Simulation summary

monoclinic ThCu2K2S4 [C2/m, No. 12]
functional: DFT (r2SCAN)
r²SCAN bandgap excluding SOC: 1.30 eV
measured: band gap 2.17 eV (optical measurement)

BiCdS2Cl [Pnma]
functional: DFT (r2SCAN)
r²SCAN bandgap excluding SOC: 2.34 eV

Ca4SiP4 [P-43n]
functional: DFT (r2SCAN)
r²SCAN bandgap excluding SOC: 1.51 eV

rhombohedral Ba4N2ClF [R-3m, No. 166]
functional: DFT (r2SCAN)
r²SCAN bandgap excluding SOC: 1.18 eV

monoclinic KYSe2O8 [C2/m, No. 12]
functional: DFT (r2SCAN)
r²SCAN bandgap excluding SOC: 4.81 eV

rhombohedral SrKBr3 [R-3, No. 148]
functional: DFT (r2SCAN)
r²SCAN bandgap excluding SOC: 5.30 eV

monoclinic ScPaSr2As4 [P2/m, No. 10]
functional: DFT (r2SCAN)
r²SCAN bandgap excluding SOC: 0.59 eV

hexagonal TaLiSeS [P6_3mc, No. 186]
functional: DFT (r2SCAN)
r²SCAN bandgap excluding SOC: 0.81 eV